Calculated properties

| formula | symmetry | system | theory | remark | theoretical bandgap [eV] | lab value |
|---|---|---|---|---|---|---|
| ZnSe | P4/nmm | - | HSE06 | - | 2.64 | ZnSe (cubic, F-43m): band gap 2.6 eV |
| RuNiSi2 | P21 | (100) surface, 9.1 Å film | PBE | - | 0.00 | - |
| TiS₂ | Pca2₁, No. 29 | (010) surface, thickness t = 11.8 Å | PBE | doubtful: the cell may not be fully relaxed | 0.00 | bulk TiS2 (C6, P-3m1): optical gap 0.7 eV (298 K, Ti1+xS2, x near 0) |
| eta-AuSn₄ | Ccce, No. 68 | (001) surface, thickness t = 9.8 Å | optB88-vdW | - | 0.00 | - |
| Sn₂BiNbO₆ | R3, No. 146 | - | HSE06@PBE | - | 2.80 | - |
| TaNbC₂ | Pm, No. 6 | - | PBE | - | 0.00 | - |
| KSbS₂ | C2/c, No. 15 | (001) surface, thickness t = 8.9 Å | HSE06@PBE | - | 2.17 | bulk KSbS2 (C2/c): band gap 1.67 eV (polycrystal, 300 K, database entry flagged as not calculated) |
| Pb2HfZrS6 | Pmc21 | - | HSE03 | - | 1.47 | - |
| InGaS₂ | R3m, No. 160 | sheet, 3 monolayers | HSE06@PBE | - | 1.93 | - |
| MnFeAl₂Sn₂ | P4̄m2, No. 115 | - | PBE | - | 0.00 | - |
| Cu2InScO4 | P-3m1 | - | HSE06 | - | 2.09 | - |
| WTiO4 | I-4m2 | (100) surface, 5.8 Å film | LDA | - | 0.00 | - |
| Ge₂SSe | Pmc2₁, No. 26 | sheet, 2 monolayers | HSE06@PBE | - | 1.68 | bulk Ge2SSe (alloy, Pnma): band gap 1.38 eV (polarised absorption and photoreflectance) |
| Ta₂NbC₃ | C2/m, No. 12 | (100) surface, thickness t = 20.0 Å | PW91 | - | 0.00 | - |
| tausonite (SrTiO₃) | - | - | GW (G0W0 from PBE) | - | 3.27 | band gap 3.2 eV (powder, photoelectrochemical photocurrent spectrum) |
| B2 CsI | - | (110) surface, thickness t = 19.1 Å | PBE0@PBE | - | 5.20 | bulk CsI (Pm-3m): band gap 6.2 eV |
| NiTe | - | (10-10) film, thickness ≈ 14 Å, Se substituted for the outermost Te | PBE+D2 | - | 0.00 | - |
| ScAlN₂ | P3m1, No. 156 | (112̄0) surface, thickness t = 8.3 Å | r2SCAN | - | 2.52 | - |
| Si3GeSn2 | Cm | (010) surface, 4.1 Å film, hydrogen-capped | r2SCAN | - | 2.04 | - |
| FeSi-type PtAl | - | (001) surface, thickness t = 12.2 Å | WC | - | 0.00 | bulk PtAl (P213): band gap 0 eV (a metal, no gap) |
| FeNiB₂ | Pmn2₁, No. 31 | (010) surface, thickness t = 5.2 Å | PBEsol | doubtful | 0.00 | - |
| PbGeSSe | Pmn2₁, No. 31 | (100) surface, thickness t = 8.0 Å | HSE06 | - | 1.42 | - |
| fcc Yb | Fm-3m | (001) surface, 21.5 Å film | r2SCAN | 4f levels left out | 0.00 | bulk Yb (Fm-3m): band gap 0 eV (a metal, no gap) |
| CdAs | Pbca, No. 61 | (001) surface, thickness t = 12.2 Å | HSE06@PBE | - | 0.87 | - |